DFT results

trigonal ordered Si$_{0.5}$Ge$_{0.5}$S$_{2}$ (P-3m1), 1 + 1 superlattice by HSE06+D3 → computed band gap 1.5 eV
monoclinic ordered Ba$_{0.5}$Sr$_{0.5}$Se$_{0.25}$S$_{0.25}$Te$_{0.5}$ (Pm), 2 + 2 superlattice by DFT (LDA) (remark: doubtful: it includes the strain energy of another functional's geometry) → E$_{f}$ -2.0 eV/atom
monoclinic ordered Hf$_{0.25}$Zr$_{0.25}$Ti$_{0.5}$Te$_{2}$ (P2/m), 1 + 1 superlattice by vdW-DF2 (remark: doubtful: it includes the strain energy of another functional's geometry) → E$_{f}$ -0.7 eV/atom
Ru3As2 (P-3m1) by DFT-r2SCAN → E$_{f}$ -0.1 eV/atom
orthorhombic silver tetrafluoroaurate (AgAuF$_{4}$) (Pmmm), 1 + 1 superlattice by r2SCAN+D3(BJ) → density of states within about 0.4 eV of the Fermi energy 0.426 states/eV per atom
In4HgSeTeS (P2/m), 1:1 superlattice by DFT-r2SCAN → crystallographic density D$_{x}$ 7.117 g/cc, ⟨d$_{NN}$⟩ 2.897 angstrom, unit-cell edge length a 7.154 angstrom, lattice parameter b 4.187 angstrom, c-axis lattice parameter 7.386 angstrom, lattice angle β of the conventional cell 108.6 deg
tetragonal ordered Ba$_{0.5}$Sr$_{0.5}$Cu$_{3}$Si (P-4m2), 1 + 1 superlattice by DFT-PBEsol → mean atomic volume 18 Å^3/atom
monoclinic SnZrHf$_{2}$S$_{7}$Te (Cm), 1 + 1 superlattice by SCAN+rVV10 → density of states within about 0.4 eV of the Fermi energy 0.105 states/eV per atom
tetragonal SnCa$_{2}$BaO (P4/mmm) by MACE-MPA-0+D3(BJ) (machine-learned potential) → mean atomic volume 26 Å^3/atom
LaYN2 (P4/nmm), 2 + 2 superlattice by optB88-vdW → density of states within about 0.4 eV of the Fermi energy 0.093 states/eV per atom
Mg2Au4AlGa (P-3m1), 1 + 1 superlattice by PET-OMAD-S (machine-learned potential) → bulk elastic modulus 103 GPa
Ta8MnFeP2 (P4/m), 2 + 2 superlattice by MACE-MPA-0 (machine-learned potential) → mean atomic volume 16 Å^3/atom
hexagonal BaCsSb (P6$_{3}$/mmc) by HSEsol → computed band gap 0.9 eV
monoclinic InNb$_{2}$TiMg$_{2}$ (Cm), 2 + 2 superlattice by DFT-PBEsol → average distance d$_{avg}$ from Mg to the 12 nearest atoms 3.031 angstrom, average distance d$_{avg}$ from Nb to the 12 nearest atoms 2.979 angstrom
rocksalt indium(III) phosphide (Fm-3m) by DFT-r2SCAN → unit-cell edge length a 5.497 angstrom, crystallographic density D$_{x}$ 5.829 g/cc, ⟨d$_{NN}$⟩ 2.749 angstrom, average distance d$_{avg}$ from P to the 6 nearest atoms 2.749 angstrom [observed: InP (cubic -43m, F-43m): density = 4787 kg/m³, or 4.787 g/cm³]
Sc3AsS2 (Immm) by DFT-r2SCAN → density of states within about 0.4 eV of the Fermi energy 0.450 states/eV per atom
Hg2ZnCdS4 (Cm), 1 + 1 superlattice by DFT-r2SCAN → E$_{f}$ -0.5 eV/atom
Ba2CuO3 (Immm) by DFT-PBEsol → E$_{f}$ -2.0 eV/atom
ZrTiNb4Cd2 (P-4m2), 1 + 1 superlattice by DFT-PBEsol → density of states within about 0.4 eV of the Fermi energy 1.201 states/eV per atom, Voigt–Reuss–Hill shear modulus 40.15 GPa, aggregate Young's modulus Y (VRH) 110.3 GPa, highest Γ-point phonon frequency of the simulation cell 268.8 cm-1, VRH Poisson's ratio 0.374, polycrystalline longitudinal sound velocity 4.893 km s⁻¹
orthorhombic MgAsP (C222), 2 + 2 superlattice by SG4 → mean atomic volume 22 Å^3/atom
tetragonal La$_{2}$SeSF$_{2}$ (P4mm), 1 + 1 superlattice by DFT-PBEsol → mean atomic volume 19 Å^3/atom
orthorhombic RuSb (Pnma) by DFT-r2SCAN → mean atomic volume 19 Å^3/atom [observed: volume = 18.15 Å³/atom (diffraction)]
orthorhombic Al$_{2}$Ag$_{3}$Cu$_{3}$ (Pmm2), 1 + 1 superlattice by SevenNet-l3i5 (machine-learned potential) → E$_{f}$ -0.1 eV/atom
trigonal VHfSe$_{4}$ (P-3m1), 2 + 2 superlattice by rev-vdW-DF2 → crystallographic density D$_{x}$ 6.769 g/cc, ⟨d$_{NN}$⟩ 2.591 angstrom, unit-cell edge length a 3.587 angstrom, c-axis lattice parameter 24.01 angstrom, average distance d$_{avg}$ from Hf to the 6 nearest atoms 2.647 angstrom, average distance d$_{avg}$ from V to the 6 nearest atoms 2.536 angstrom